Computed values

With DFT-PBE, we obtain for Ta4VCN4 (No. 8) a volume per atom of 11 Å³/atom.
With DFT-PBEsol, we obtain for LuGaO3 (No. 194) (uniaxially strained by -2.4% along [1-100]) a volume per atom of 12 Å³/atom.
Calculations on Ta6PtAl (No. 200) with DFT-PBE yield a volume per atom of 18 Å³/atom.
With PBEsol+D3(BJ), we obtain for MgZnSe2 (No. 156) ((0001)-plane biaxial strain: +0.8%) a volume per atom of 24 Å³/atom.
With DFT (LDA), we obtain for beta-Zr2N2S (uniaxially strained by -3% along [1-100]) a volume per atom of 14 Å³/atom. Measurements on unstrained Zr2N2S (P63/mmc) find a volume of 14.47 Å³/atom (diffraction).
With GFN1-xTB (tight binding), we obtain for rhombohedral MoS2 (remark: doubtful: it relaxed to a cell whose proportions differ from the given one's by over 8%) a volume per atom of 18 Å³/atom. In experiments on MoS2 (R3m), the volume is 17.73 Å³/atom (diffraction).
Calculations on PtPdGe (I-4m2) with DFT-PBEsol yield a volume per atom of 16 Å³/atom.
Calculations on B1 AgCl (external pressure of 4 GPa) with PET-OMat-S (machine-learned potential) yield a volume per atom of 20 Å³/atom. Measurements on AgCl (Fm-3m) at ambient pressure find a volume of 21.33 Å³/atom (diffraction).
With SevenNet-l3i5 (machine-learned potential), we obtain for LiSbF6 (No. 148) a volume per atom of 16 Å³/atom.
Calculations on Ga5P2As3 (No. 160) with SevenNet-l3i5 (machine-learned potential) yield a volume per atom of 22 Å³/atom.
Calculations on Si3GeO8 (No. 123) with PBE+U yield a volume per atom of 8 Å³/atom.
With DFT-PBEsol, we obtain for Fe2CoPdNi4 (No. 47) (uniaxially strained by -1.5% along [010]) a volume per atom of 11 Å³/atom.
With DFT (LDA), we obtain for CaC2-II (C2/c) a volume per atom of 15 Å³/atom. In experiments on CaC2 (P-1), the volume is 16.32 Å³/atom (diffraction).
Calculations on In2SeS (No. 164) (P3m1 chemical order, 0% hetero-pairs) with PBE+D3(BJ) yield a volume per atom of 28 Å³/atom.
Calculations on Na4Ag4Se2TeS (I4mm) (+0.8% uniaxial strain along [100]) with DFT (LDA) yield a volume per atom of 21 Å³/atom.
With PET-OMAD-S (machine-learned potential), we obtain for MgRuP2 (No. 160) (external pressure of 1 GPa) a volume per atom of 20 Å³/atom.